Formula; Symmetry; System; Functional; Result; measured
Ag2 Al1 Sb1 Te4; I-4; -; r2SCAN; formation energy per atom -0.18 eV atom⁻¹; -
D022 TaNi3; I4/mmm; ε_biax = +2.4% in the (100) plane; HSE06; theoretical E_gap 0.00 eV; -
ZrAl3-type Pd3In; I4/mmm; ε_biax = +2% in the (100) plane; OFR2; volume per atom 15.9 A^3/atom; -
SrMgTl2Cl6; R-3; -; PBEsol; static dielectric constant 12.0; -
zirconium carbosulfide MAX phase; -; -; r2SCAN; "a 3.427 Å; cell length c 12.20 Å; volumetric mass density 6.063 g/cm^3; average nearest-neighbor distance ⟨d_NN⟩ 2.418 Å"; a = 3.409, c = 12.142 Å (303 K, powder X-ray diffraction), density = 6.2 g/cm³
Ag1 Cu1 Se4 Si1 Zn1; I-4; ε_biax = -0.5% in the (100) plane; HSE12; theoretical E_gap 1.81 eV; -
layered perovskite Sr2VO4; -; ε_biax = +3% in the (001) plane; rMS-RPBEl; magnetic moment per atom 0.14 Bohr magnetons per atom; -
Br3 I2 Nb1 Rb2 Se1; Fmm2; -; LDA; formation energy per atom -1.40 eV atom⁻¹; -
indium gallium nitride InGaN2; P-4m2; under an applied pressure of 5 GPa; GFN1-xTB (tight binding); volume per atom 14.1 A^3/atom; -
zinc cadmium telluride ZnCd3Te4; R3m; -; HSE06; volume per atom 33.7 A^3/atom; -
AgBr; P42/mnm; -; r2SCAN; formation energy per atom -0.50 eV atom⁻¹; AgBr (Fm-3m): formation enthalpy = -99.5 kJ/mol (298 K)
Ti6Li2ZnSn3; C2/m; -; PET-OMat-S (machine-learned potential); "Voigt–Reuss–Hill shear modulus 49.68 GPa; VRH Young's modulus 126.0 GPa; frequency of the highest optical mode at Γ in the computed cell 404.6 cm⁻¹; mixing enthalpy with respect to P4/mmm Ti2ZnSn and P4/mmm Ti2LiSn -5.434 meV per atom; Poisson's ratio (Voigt–Reuss–Hill average) 0.269; longitudinal acoustic velocity (polycrystalline average) 5.229 km s⁻¹"; -